Calculated properties

Formula & Space group & Case & Theory & Remark & Result & experimental value \\
\hline
SrSnC & #129 & - & TM & - & calculated electronic band gap 0.00 eV & - \\
In$_6$P$_4$SbAs & #8 & biaxial ε$_∥$ = +3%, (010) plane & DFT-PBEsol & - & softest optical mode frequency at q = 0 (negative if unstable) 35.49 cm-1 & - \\
Ba$_2$LaTaO$_6$ & #12 & - & DFT-r2SCAN & - & calculated electronic band gap 4.13 eV & - \\
As$_2$Se$_3$ & #164 & biaxial ε$_∥$ = +1.6%, (0001) plane & rev-vdW-DF2 & - & calculated direct band gap 0.300 eV & unstrained As2Se3 (phase not stated): smallest direct gap = 2.0 eV (single crystal, 300 K, optical absorption) \\
Ca$_2$PdO$_4$ & #65 & - & DFT-r2SCAN & - & V/N 14.3 Å³/atom & - \\
calcium ferrite-type SrIn$_2$O$_4$ & - & - & DFT-HSE06 & - & D$_{calc}$ 6.837 g/cm3; mean nearest-neighbor separation 2.219 Å; a 9.844 Å; cell length b 3.269 Å; c-axis length 11.51 Å; In-site bond length averaged over the 6 nearest neighbours 2.199 Å & a = 9.809, b = 3.265, c = 11.449 Å (diffraction, on the paper's own axes) \\
SrHfN2 & P4/nmm & - & mBEEF & - & ΔE$_f$ -1.61 eV/atom & - \\
Ba$_4$Zr$_3$O$_{10}$ & #139 & - & DFT-HSE06 & - & calculated direct band gap 4.903 eV & - \\
Co2Fe3 & C2/m & +2.4% biaxial strain in the (001) plane & DFT-HSE06 & - & density of states within about 0.2 eV of the Fermi energy 0.249 states/eV per atom; electron spin polarization in an energy window around E$_F$ -9.76 %; largest local magnetic moment (spin contribution) 3.147 μB; total energy per atom referenced to zero strain 14.27 meV atom⁻¹; mean in-plane stress σ$_∥$ (positive = tensile) 7.803 GPa & - \\
Y$_6$WO$_{12}$ & #148 & - & DFT-r2SCAN & - & ΔE$_f$ -3.64 eV/atom & formation enthalpy = -6694 kJ/mol, or -3.6515 eV/atom \\
Cu$_2$CdGeSeTe$_3$ & #8 & - & MACE-MPA-0 (machine-learned potential) & - & softest optical mode frequency at q = 0 (negative if unstable) 45.54 cm-1 & - \\
Be & #194 & - & DFT-PBEsol & - & density of states within about 0.2 eV of the Fermi energy 0.069 states/eV per atom; direction-averaged Drude plasma frequency 5.728 eV; basal-plane Drude plasma energy ħω_p 6.086 eV; intraband plasma frequency ω$_p$ (E ∥ c) 4.935 eV; direction-averaged resistivity scaling figure of merit (ρ$_{0λ}$) 18.89 10⁻¹⁶ Ω m²; (ρλ)_ab 17.22 10⁻¹⁶ Ω m² & - \\
Mo2CuRuNi2Ga2 & C222 & - & DFT-PBEsol & - & density of states within about 0.2 eV of the Fermi energy 0.790 states/eV per atom; VRH shear modulus G 50.25 GPa; Young's modulus E in the Hill approximation 140.1 GPa; Voigt-Reuss-Hill Poisson ratio ν$_{VRH}$ 0.394; polycrystalline longitudinal sound velocity 5.416 km/s; polycrystalline transverse sound velocity 2.266 km/s & - \\
Nb3AlCN & P-3m1 & - & WC & doubtful: it includes the strain energy of another functional's geometry & ΔE$_f$ -0.78 eV/atom & - \\
Mn$_3$Co$_4$Ge & #139 & - & DFT-HSE06 & doubtful & ΔE$_f$ -0.15 eV/atom & - \\
A15 Nb$_3$Rh & - & - & MS-PBEl & - & density of states within about 0.4 eV of the Fermi energy 0.854 states/eV per atom & - \\
CmNi2 & Fd-3m & - & DFT-r2SCAN & not the ground state & V/N 15.2 Å³/atom & - \\
CaMnCr$_4$Se$_8$ & #216 & - & DFT-r2SCAN & - & softest optical mode frequency at q = 0 (negative if unstable) 81.93 cm-1 & - \\
MgGeN$_2$ & #166 & biaxial ε$_∥$ = -2%, (10$\bar{1}$0) plane & DFT-HSE06 & - & calculated electronic band gap 3.88 eV & MgGeN2 (Pna21): band gap = 4.28 eV (film, optical transmittance) \\
LiSi & #156 & - & r2SCAN+D4 & - & ΔE$_f$ -0.08 eV/atom & LiSi (I41/a): formation enthalpy = -36.61 kJ/mol (powder, 298 K) \\
HfZrTa$_2$N$_4$ & #25 & - & DFT-PBEsol & - & electrical resistivity at 300 K 21.7 micro-ohm cm & - \\
PdAuAgSn & #119 & - & DFT (LDA) & - & V/N 16.9 Å³/atom & - \\
CsLi2Sb & R-3m & - & PBEsol+D3(BJ) & without LO-TO splitting & top zone-centre optical mode 418 cm-1 & - \\
ScBi$_3$Se$_2$Te$_4$ & #6 & - & r2SCAN+D3(BJ) & doubtful & reciprocal of the direction-averaged inverse hole effective mass 0.936 m_0 & - \\
BeZn$_3$Se$_3$Te & #160 & - & DFT-PBEsol & doubtful & average high-frequency dielectric constant 7.569; static refractive index n(0) averaged over directions 2.751 & - \\
Pb$_2$CdS$_3$ & #63 & - & DFT-HSE06 & - & calculated direct band gap 1.457 eV & - \\
Al$_2$SbBi & #122 & fixed Ga$_2$SbBi cell & DFT-HSE06 & - & calculated electronic band gap 1.26 eV & - \\
Nb4N5 & I4/m & -1.6% biaxial strain in the (001) plane & DFT-HSE06 & - & V/N 10.8 Å³/atom & unstrained Nb4N5 (I4/m): volume = 11.28 Å³/atom (diffraction) \\
In4Al2AsSb5 & P3m1 & -1% biaxial strain in the (0001) plane & DFT-PBEsol & without LO-TO splitting & top zone-centre optical mode 315 cm-1 & - \\
corundum-type In$_2$S$_3$ & - & biaxial ε$_∥$ = -1%, (11$\bar{2}$0) plane & DFT-HSE06 & without LO-TO splitting & top zone-centre optical mode 350 cm-1 & unstrained In2S3 (tetragonal defect spinel, I41/amd): highest zone-centre phonon = 367 cm⁻¹ (Raman scattering) \\
Ga4As3Bi & P-43m & - & DFT-HSE06 & - & softest optical mode frequency at q = 0 (negative if unstable) 60.26 cm-1 & - \\
Pb4ZnS3Se2 & I4mm & - & optB88-vdW & - & V/N 27.5 Å³/atom & - \\